Ho-Ni-In compound Ho3Ni6In2 (Im-3m); r2SCAN; intraband plasma energy at the r2SCAN level 2.20 eV; r2SCAN resistivity of a square wire of width 8 nm at 300 K 123.9 μΩ-cm; phonon-limited resistivity at 77 K from the Ziman formula (r2SCAN) 16.71 μΩ-cm; Drude scattering time τ at 300 K 11.3 fs; r2SCAN phonon-limited TCR at 300 K 0.350 % per K; ρ_max/ρ_min over crystal directions in r2SCAN 1.00
WC-type ZrTe; r²SCAN+rVV10; cell volume per atom 24.1 Å³ per atom [experimental value: volume 23.68 Å³/atom (diffraction)]
CuV5O12 (C2); r²SCAN+U; G 31 GPa; E-modulus 79 GPa
barium thulium nickel oxide BaTm2NiO5 (Immm); r²SCAN+U (remark: 4f moments left out); net spin moment 0.00 μB per atom
Ge2 Te3 (C2/c), temperature: 300; r²SCAN+rVV10; four-phonon scattering rate of heat-carrying phonons normalized to their total rate at 300 K (Boltzmann equation, r2SCAN functional) 17.3 %; κ-weighted median phonon MFP (r2SCAN, BTE, 300 K) 22.4 nm
DyCd2 (P6/mmm), (10-12) surface; r2SCAN; vacuum work function 3.43 eV
HfTi4Bi4 (I4/m), (310) surface; PBEsol; γ_surf 0.69 J m-2
Y-Rh-In compound Y2Rh3In (P-3m1); r2SCAN; G 46 GPa; E-modulus 124 GPa